Simulation summary

Within r2SCAN, a 2D slab of Hf3S3Se5Ta (biaxially strained in plane by +2%) is found to have a density of states within about 0.2 eV of the Fermi level of 0.304 states/eV per atom.
Within PBE, scandium zirconium hydride (ScZrH4) [R-3m, #166] is found to have a formation energy of -0.66 eV/atom.
AsCd2I [R3m, #160] (same cell size and shape as Cd2AsBr) was studied in LDA, where its calculated band gap equals 0.00 eV.
scandium tantalum oxide (ScTaO4) [P-4m2, #115] (at 2 GPa) was studied in CHGNet 0.3.0 (machine-learned potential), where its volume equals 10.7 Å³/atom.
Within r2SCAN, LiPS4Zn [I-4, #82] (remark: without LO-TO splitting) is found to have a highest zone-center phonon of 548 cm-1.
Within PBEsol, potassium magnesium antimonide (KMgSb) [P4/nmm, #129] is found to have a lattice constant a of 4.774 Å, a lattice constant c of 8.168 Å, a density of 3.304 g/cm³ and a mean distance to the nearest neighbour of 3.133 Å. As measured, it has a = 4.812, c = 8.202 Å.
Within PBEsol, HgSe4TeZn4 [Imm2, #44] (+2.4% equibiaxial strain in (001)) is found to have a calculated band gap of 0.30 eV.
Within PBE, zirconium cobalt germanide (ZrCo6Ge6) [P6/mmm, #191] (+2% equibiaxial strain in (0001)) is found to have a strain normal to the (0001) plane of -1.061 %.
Within LDA, magnesium cadmium zinc sulfide (MgCdZn3S5) [R3m, #160] is found to have a calculated smallest direct gap of 1.410 eV.
ReSSe [R3m, #160] was studied in optB88-vdW, where its volume equals 19.4 Å³/atom.
Within PBE, Li2PdIn intermetallic [F-43m, #216] is found to have a density of 5.935 g/cm³, a mean distance to the nearest neighbour of 2.775 Å, a lattice constant a of 6.408 Å and a mean distance from the In site to its 8 nearest neighbours of 2.775 Å.
Within MS2, CaMgSe8Te2 [I-4, #82] (remark: doubtful: it includes the strain energy of another functional's geometry) is found to have a formation energy of -0.30 eV/atom.